Formula; Space group; Theory; Result; expt.
Bi2In2Te2Se3; R-3m; optB86b-vdW; enthalpy of formation -0.3 eV/atom; -
PbZrO₃ (lead zirconium oxide); Amm2; r2SCAN meta-GGA; magnetic moment 0.0 μB/atom; -
Li₃ScTe₃; R-3; a learned potential, Reuss's bound at 300 K, on a structure that the potential relaxed and DFT didn't; KR (300 K, MLIP) 32.2 GPa; -
ZrWRe2; Fm-3m; r2SCAN meta-GGA; "solar absorptivity of a planar surface 38 %; quasi-static Q_LSPR (−ε1/ε2) at 633 nm 0.13; reflectivity at 633 nm 65 %; daylight transmittance at a film thickness of 10 nm 14 %; ΔR between polarizations at 633 nm 0 points; mean interband contribution to Im ε between 800 and 2500 nm 45.0"; -
PbCN₂ (lead cyanamide); C2/m; r²SCAN+rVV10; mean atomic volume 16 Å³/atom; PbCN2 (Pna21): volume = 15.75 Å³/atom (diffraction)
KAu₅Cd₄; P4/mmm; r2SCAN meta-GGA; mean atomic volume 21 Å³/atom; -
NbS₂BrCl; Cm; r²SCAN+D4; magnetic moment 0.0 μB/atom; -
monoclinic Li2ZrO3; C2/c; r²SCAN+rVV10; me* 0.78 m_0; -
Ho(IO₃)₃; R-3; r2SCAN meta-GGA; electronic part of the relative permittivity at the r²SCAN level 3.62; -
Li₂CdSiO₄; I-42m; DD-r²SCANH with spin-orbit coupling; lowest direct band-to-band transition energy minus band gap in DD-r2SCANH 0.75 eV; -
Sc₃CSb; Pm-3m; r2SCAN meta-GGA; enthalpy of formation -0.9 eV/atom; -
NaBO₂ (sodium metaborate); P6₃/m; a learned potential, on a structure that the potential relaxed and DFT didn't; "volume after relaxation with a machine-learning interatomic potential instead of DFT 12.93 Å³/atom; energy of formation ΔEf from a machine-learned interatomic potential at the geometry optimized with that potential rather than DFT -2.479 eV/atom; machine-learned force field energy above the hull of competing phases (MLFF-optimised geometry, not optimised by DFT) 67 meV atom⁻¹"; "Na2B2O4 (R-3c): formation enthalpy = -471.8 kcal/mol (298 K); NaBO2 (R-3c): volume = 11.08 Å³/atom (diffraction)"
RhPd4GaPb2; I4/mcm; r2SCAN meta-GGA; enthalpy of formation -0.3 eV/atom; -
Ac₄Pb₃; I-43d; r²SCAN+rVV10; magnetic moment 0.0 μB/atom; -
CsH (cesium hydride); Pm-3m; r²SCAN+rVV10; "hole effective mass in the heaviest direction 0.54 m_0; separation ΔE between the top valence band and the next lower band at the hole band edge 3.00 eV; minimum interband spacing to the next-higher band over near-edge electron states 0.00 eV; smallest energy separation to the next band among states near the valence band maximum 3.00 eV; larger of the average electron and hole effective masses 0.54 m_0; ⟨m*⟩(heavier carrier)/⟨m*⟩(lighter carrier) 1.01"; -
Ni₂InSbO₆; R3; r²SCAN+U; mean atomic volume 11 Å³/atom; -